Task: estimate the r²SCAN+rVV10 result for Sc3InSe6 [C222, No. 21].
Answer: atomic volume 24 Å³/atom

Q: What does r²SCAN+U give for BaTi2O4 [P4/mmm]?
A: The atomic volume is 12 Å³/atom.

Task: estimate the r²SCAN+rVV10 result for Zn2SnO3(CO3) [C2/m, No. 12].
Answer: atomic volume 11 Å³/atom

Experiment gives AgGaS2 (I-42d) a volume of 21.15 Å³/atom (diffraction).
Q: What does r2SCAN give for AgGaS2 [I4/mcm, No. 140]?
A: The atomic volume is 19 Å³/atom.

Task: estimate the r²SCAN+rVV10 result for RuPoBr6 [R3, No. 146].
Answer: atomic volume 30 Å³/atom

Task: estimate the r²SCAN+rVV10 result for ErZrSbO5 [C2221] (no spin).
Answer: atomic volume 14 Å³/atom

Q: What does r²SCAN+rVV10 give for ZrO(NO3)2 [P-1, No. 2]?
A: The atomic volume is 12 Å³/atom.

Experiment gives PbTiO3 (P4mm) a volume of 12.68 Å³/atom (298 K, diffraction).
Q: What does r2SCAN give for PbTiO3 [Pcca, No. 54]?
A: The atomic volume is 16 Å³/atom.

Task: estimate the r2SCAN result for ScB [Pmmm].
Answer: atomic volume 14 Å³/atom

Q: What does r²SCAN+U give for MgV3O4 [Pm-3m, No. 221]?
A: The atomic volume is 10 Å³/atom.

Q: What does r²SCAN+rVV10 give for Ga3S4 [Cc, No. 9]?
A: The atomic volume is 22 Å³/atom.

Q: What does r2SCAN give for Mg6As [P21/m, No. 11]?
A: The atomic volume is 22 Å³/atom.

Q: What does r2SCAN give for MnScN2 [P21/c, No. 14]?
A: The atomic volume is 10 Å³/atom.

Task: estimate the r²SCAN+rVV10 result for AlSnO2 [P21/c, No. 14].
Answer: atomic volume 14 Å³/atom

Q: What does r²SCAN+U give for LiLa2MnO6 [R-3, No. 148]?
A: The atomic volume is 11 Å³/atom.

Q: What does r²SCAN+rVV10 give for CPN3 [P212121]?
A: The atomic volume is 11 Å³/atom.

Q: What does r2SCAN give for Ba2CuZrN3 [Pmma]?
A: The atomic volume is 20 Å³/atom.

Task: estimate the r2SCAN result for Li7Nb2O8 [P-1, No. 2].
Answer: atomic volume 10 Å³/atom

When Cu3(PO4)2 (P-1) is measured, the volume is 10.82 Å³/atom (diffraction).
Q: What does r2SCAN give for Cu3(PO4)2 [P21/c, No. 14]?
A: The atomic volume is 11 Å³/atom.

Task: estimate the r2SCAN result for MgCdZnO3 [Cm, No. 8].
Answer: atomic volume 11 Å³/atom

Task: estimate the r²SCAN+U+rVV10 result for AgFeO(SeO3) [P21/c].
Answer: atomic volume 13 Å³/atom

Q: What does HSE06 give for NiTcO3 [R-3, No. 148]?
A: The atomic volume is 10 Å³/atom.

Q: What does r²SCAN+rVV10 give for MgSn5N4 [R-3m, No. 166]?
A: The atomic volume is 18 Å³/atom.

Task: estimate the r²SCAN+U result for Lu2CuFeO5 [P-6m2, No. 187].
Answer: atomic volume 13 Å³/atom